Calculated properties

1. Al4W [P1], neutral tungsten antisite on the aluminum site (site 6 of 7), 30-atom supercell, W-rich conditions: SCAN (remark: doubtful: it includes the strain energy of another functional's geometry) E_f 0.9 eV
2. ordered Ge0.75Si0.25 [Imm2], neutral germanium vacancy defect (next to 4 Ge), 32-atom supercell, Ge-rich conditions: SCAN (remark: doubtful: it includes the strain energy of another functional's geometry) E_f 2.5 eV
3. clausthalite (lead(II) selenide), (110) surface plane, slab thickness = 6.5 Å: HSEsol calculated VBM–CBM gap 0.0 eV [measured: bulk PbSe (Fm-3m): band gap = 0.15 eV (12 K, laser emission)]
4. Cd3S2Se [P3m1], chlorine replacing sulfur (site 2 of 2), 1 of 8 replaced: BLYP energy of substitution 0.1 eV
5. Hg2SeTe [Pmc21], (110) surface, 7.8 Å film: HSEsol electron affinity χ 4.4 eV
6. Zr5Ge3 [P63/mcm], Ga substituting for Ge, 16.7% Ga: LAK electronic DOS in a window of about ±0.4 eV centered on the Fermi energy 0.476 states/eV per atom
7. CuNiCo [P3m1], (11-20) surface plane, slab thickness = 6.2 Å: PBEsol magnetic moment 0.8 μB per atom
8. ordered In0.5Ga0.5S [P6_3mc], sheet, 3 monolayers: SevenNet-0+D3(BJ) (machine-learned potential) cleaving energy 0.3 J/m2